Computed values

When Cr5 Sc1 [C2/m, monoclinic] is calculated with HISS, the V/N is 12.5 Å^3/atom.

We ran MACE-MPA-0 (machine-learned potential) on Al1 N2 Ti1 [Cm, monoclinic] and found that its V/N is 10.6 Å^3/atom.

We ran AM05 on In1 Ni1 Ti6 [Pm-3, cubic] (at 1.5 GPa) and found that its V/N is 15.7 Å^3/atom.

We ran SevenNet-0 (machine-learned potential) on neodymium cuprate (Nd₂CuO₄) [I4/mmm, tetragonal] and found that its V/N is 13.9 Å^3/atom. As measured, Nd2CuO4 (I4/mmm) has a volume of 13.57 Å³/atom (293 K, diffraction).

We ran HSE06+D3 on ordered SiS₀.₅Se₁.₅ [C2/m, monoclinic] (C2/m order with 0% unlike pairs) and found that its V/N is 29.0 Å^3/atom.

When Ba2 Bi1 Hg1 Sb1 [Cmc2₁, orthorhombic] is calculated with DFT-PBEsol, the V/N is 37.2 Å^3/atom.

We ran DFT-r2SCAN on Ag1 Cu1 Ge1 S3 [Cm, monoclinic] and found that its V/N is 20.3 Å^3/atom.

We ran PET-MAD-S 1.6 (machine-learned potential) on Ba4 O12 Ti1 Zr3 [P4/mmm, tetragonal] (at 4 GPa) and found that its V/N is 14.0 Å^3/atom.

When MgV5O12 [C2] is calculated with HSE12s, the V/N is 13.5 Å^3/atom.

We ran DFT-r2SCAN on Cr5 Re1 [Cmmm, orthorhombic] and found that its V/N is 11.9 Å^3/atom.

We ran BEEF-vdW on ordered HgSe₀.₈Te₀.₂ [P3m1, trigonal] (-0.5% uniaxial strain along [0001]) and found that its V/N is 33.2 Å^3/atom.

When strontium nitride (Sr₃N₂) [P-3m1, trigonal] is calculated with PET-OMat-S (machine-learned potential), the V/N is 25.9 Å^3/atom.

When Ag1 In5 [I4/mcm, tetragonal] (at 2 GPa) is calculated with r²SCAN+D3(BJ), the V/N is 23.5 Å^3/atom.

We ran SevenNet-l3i5 (machine-learned potential) on tetragonal palladium sulfide and found that its V/N is 17.8 Å^3/atom. As measured, it has a volume of 17.07 Å³/atom (diffraction).

When Co1 Ge1 Ni3 Pt2 Si5 [Pmm2, orthorhombic] is calculated with DFT-PBEsol, the V/N is 12.6 Å^3/atom.

When KAsTe3 [Immm] is calculated with DFT-r2SCAN, the V/N is 36.0 Å^3/atom.

We ran DFT (LDA) on HfPt2S2Se4 [Cm] and found that its V/N is 20.3 Å^3/atom.

We ran TPSS on Cr1 Fe1 P2 Sr1 [I-4m2, tetragonal] and found that its V/N is 17.2 Å^3/atom.

We ran DFT-PBEsol on ordered ScSe₀.₂S₀.₈ [Immm, orthorhombic] and found that its V/N is 17.6 Å^3/atom.

When strontium chromate (SrCrO₄) [Pnma, orthorhombic] is calculated with DFT-r2SCAN, the V/N is 14.1 Å^3/atom. Measurements on SrCrO4 (P21/c) find a volume of 14.26 Å³/atom (diffraction).

When Au1 Ca1 In4 Ir1 Sr1 [P1, triclinic] (+2% biaxial strain in the (001) plane) is calculated with DFT-PBEsol, the V/N is 23.7 Å^3/atom.

When Mn1 O6 Sr2 W1 [P2₁/c, monoclinic] (+2.4% biaxial strain in the (100) plane) is calculated with r²SCAN+rVV10 (remark: not the ground state), the V/N is 13.1 Å^3/atom. Experimentally, unstrained Mn1 O6 Sr2 W1 (P21/c) has a volume of 12.92 Å³/atom (diffraction).

When C6NH6Br3 [P21/m] (-2% biaxial strain in the (001) plane) is calculated with MACE-MPA-0+D3(BJ) (machine-learned potential), the V/N is 14.0 Å^3/atom. When unstrained C6NH6Br3 (P21/m) is measured, the volume is 14.00 Å³/atom (133 K, diffraction).

We ran r²SCAN+rVV10 on Fe1 Ni2 Ta1 [P4/mmm, tetragonal] and found that its V/N is 12.0 Å^3/atom.